Simulation summary

When ordered MgTe0.25Se0.5S0.25 [I-42m] is calculated with r2SCAN meta-GGA, the heat of formation is -1.4 eV per atom.

When Ba3Sr4O7 [Immm] is calculated with r2SCAN meta-GGA, the heat of formation is -2.8 eV per atom.

When Ni3(PO4)2·8H2O [C2/m] is calculated with r2SCAN+U+rVV10, the heat of formation is -1.4 eV per atom.

When rutile magnesium fluoride is calculated with r2SCAN meta-GGA, the heat of formation is -3.8 eV per atom. Experiment gives it a formation enthalpy of -1124 kJ/mol (298 K, experimental value from the JANAF tables).

We ran r2SCAN meta-GGA on Sn5Se6 [C2/m] and found that its heat of formation is -0.4 eV per atom.

We ran r2SCAN meta-GGA on lithium thiocyanate [Pnma] and found that its heat of formation is -0.4 eV per atom.

When Ir2HfIn [I4/mmm] is calculated with r2SCAN meta-GGA, the heat of formation is -0.8 eV per atom.

We ran r2SCAN meta-GGA on AGGS [I-4] (spin-paired calculation) and found that its heat of formation is -0.5 eV per atom.

When ordered InSb0.125As0.875 [F-43m] is calculated with r2SCAN+rVV10, the heat of formation is -0.3 eV per atom.

When EuTi2Bi2O [P4/mmm] is calculated with r2SCAN meta-GGA, the heat of formation is -1.3 eV per atom.

When NaAsTe2 [C2/c] is calculated with r2SCAN+rVV10, the heat of formation is -0.4 eV per atom.

When ordered In0.5Al0.5N [Pmc21] is calculated with r2SCAN meta-GGA, the heat of formation is -0.8 eV per atom.

When CrO(PO4) [Pnma] is calculated with r2SCAN+U+rVV10, the heat of formation is -2.1 eV per atom.

We ran r2SCAN meta-GGA on ZrNi2ZnAl4 [I4/mmm] and found that its heat of formation is -0.6 eV per atom.

We ran r2SCAN meta-GGA on Mn12Fe17 [I-43m] and found that its heat of formation is 0.2 eV per atom.

We ran r2SCAN meta-GGA on cubic Sc3In and found that its heat of formation is -0.4 eV per atom.

When Cd3In2S6 [R3] is calculated with r2SCAN+rVV10, the heat of formation is -0.7 eV per atom.

When wurtzite-stannite Li2CdGeS4 is calculated with r2SCAN+rVV10, the heat of formation is -1.0 eV per atom.

We ran HSE06 hybrid DFT on Mn3GeO6 [R3] and found that its heat of formation is -1.8 eV per atom.

We ran r2SCAN meta-GGA on LiSrRhF6 [P312] and found that its heat of formation is -2.9 eV per atom.

We ran optB86b-vdW on AlGeTe [R-3m] and found that its heat of formation is -0.3 eV per atom.

We ran optB86b-vdW on In2GeSe4 [C2/m] and found that its heat of formation is -0.4 eV per atom.

We ran r2SCAN+rVV10 on Sn3Se4 [C2/m] and found that its heat of formation is -0.4 eV per atom.

When orthorhombic GdTiO3 is calculated with r2SCAN meta-GGA, the heat of formation is -3.5 eV per atom.

When tricalcium aluminate [C2/m] is calculated with r2SCAN meta-GGA, the heat of formation is -3.1 eV per atom. In experiments on Ca3Al2O6 (Pa-3), the formation enthalpy is -3587.8 kJ/mol (298.15 K).

We ran r2SCAN+rVV10 on Ba2BiNbO6 [R-3] and found that its heat of formation is -2.8 eV per atom.

When Ba2B2O5 [P21/c] is calculated with r2SCAN meta-GGA, the heat of formation is -3.0 eV per atom.

When Ba3Ru2O7 [I4/mmm] is calculated with r2SCAN meta-GGA, the heat of formation is -2.2 eV per atom.

When Cu3SiO4 [P4/n] is calculated with r2SCAN+U, the heat of formation is -1.5 eV per atom.

We ran HSEsol on Cu2CdSnTeSe3 [Cm] and found that its heat of formation is -0.4 eV per atom.

When Li6O(AsO4)Br [F-43m] is calculated with r2SCAN meta-GGA, the heat of formation is -2.0 eV per atom.

We ran r2SCAN meta-GGA on EuAgF4 [I41/amd] and found that its heat of formation is -3.1 eV per atom.